Calculated properties

Within TM, Mn3Ge (Pm-3m) (+3% uniaxial strain along [001]) is found to have a net moment of 1.34 μB/atom. As measured, unstrained Mn3Ge (D0_22, I4/mmm) has a saturation moment per atom of 0.23 μB (298 K, composition Mn3.4Ge). Co2NiMoO6 (R3) was studied in r²SCAN (remark: doubtful: the run may have ended in a false, metastable or unconverged electronic or spin state), where its net moment equals 0.59 μB/atom. MoCo3 (P4/mmm) was studied in GGA-PBEsol, where its net moment equals 0.89 μB/atom. AgMnS2 (P63/mmc) was studied in rMS-RPBEl, where its net moment equals 0.50 μB/atom. Hf3FeRh2 (P4/mmm) (+1.2% biaxial strain in the (001) plane) was studied in MS-B86bl (remark: doubtful), where its net moment equals 0.15 μB/atom. Within rev-vdW-DF2, CuP2MoSe6 (C2) is found to have a net moment of 0.29 μB/atom. Within r²SCAN, Mn3N (P6322) (-1.6% biaxial strain in the (10-10) plane) is found to have a net moment of 2.29 μB/atom. Within rMS-RPBEl, Mn6FeGaN2 (Fm-3m) is found to have a net moment of 1.23 μB/atom. BaEuCu2Se2F2 (P4mm) (+2% biaxial strain in the (001) plane, other dimensions held) was studied in r²SCAN, where its net moment equals 0.88 μB/atom. MnFe2Al (I4/mmm) was studied in TASK, where its net moment equals 0.96 μB/atom. In the lab, MnFe2Al (Fm-3m) shows a saturation moment per atom of 0.295 μB (spontaneous magnetisation). U2N2Te (I4/mmm) was studied in r²SCAN, where its net moment equals 0.80 μB/atom. LaNiNb2O7F (P4/mmm) was studied in HSE, where its net moment equals 0.17 μB/atom. Mg2Y2MnS6 (C2/m) (on the lattice of Mg2Sc2MnS6) was studied in TASK, where its net moment equals 0.45 μB/atom. Co4AgAl5 (P4/mmm) was studied in GGA-PBEsol, where its net moment equals 0.04 μB/atom. Within vdW-DF-cx, Co3Cu3Sn2 (Pmmm) is found to have a net moment of 0.16 μB/atom. U2CoPtGa (Pmc21) was studied in PBEsol+SOC, where its net moment equals 0.07 μB/atom. Within WC, TaCo2Ni (I-4m2) is found to have a net moment of 0.40 μB/atom. Mn3SnN (Cmcm) was studied in HISS (remark: doubtful: it relaxed to a cell whose proportions differ from the given one's by over 8%), where its net moment equals 2.60 μB/atom. As measured, Mn3SnN (perovskite, Pm-3m) has a saturation moment per atom of 0.396 μB (ferromagnetic, per Mn atom). Within r²SCAN, Li14Mn2O9 (P-3) (+1% biaxial strain in the (0001) plane) is found to have a net moment of 0.40 μB/atom. Within HSE, CrCo5Cu2 (I4/mmm) (remark: doubtful: the cell isn't fully relaxed) is found to have a net moment of 1.73 μB/atom. Fe5Co2Pd (I-4m2) (+0.5% biaxial strain in the (001) plane) was studied in r²SCAN, where its net moment equals 2.23 μB/atom. Within GGA-PBEsol, Cu5Ni7 (P3m1) is found to have a net moment of 0.25 μB/atom. Within GGA-PBEsol, SnReSSe3 (Pm) is found to have a net moment of 0.14 μB/atom. Mn3FeB3C (Pm) was studied in GGA-PBEsol, where its net moment equals 0.79 μB/atom. Within GGA-PBEsol, RuNi2Pt2Pd (P4/mmm) (-2% biaxial strain in the (001) plane) is found to have a net moment of 0.22 μB/atom. Within r²SCAN, NpNi2Ge2 (I4/mmm) (remark: not the ground state) is found to have a net moment of 0.82 μB/atom. Mg2MnBr6 (R-3) was studied in vdW-DF-C09, where its net moment equals 0.56 μB/atom. Within HSE, Co2Nb3Ge4 (C2/m) is found to have a net moment of 0.23 μB/atom. Within r²SCAN, EuCu2Si2 (I4/mmm) (at 16 GPa) is found to have a net moment of 1.33 μB/atom. Within r²SCAN, Ni4Cu5 (I4/mmm) is found to have a net moment of 0.19 μB/atom. Within r²SCAN, ScPtCoCu (Pmmm) is found to have a net moment of 0.24 μB/atom. Within LDA, TaCoNi2Al4 (P4/mmm) is found to have a net moment of 0.07 μB/atom.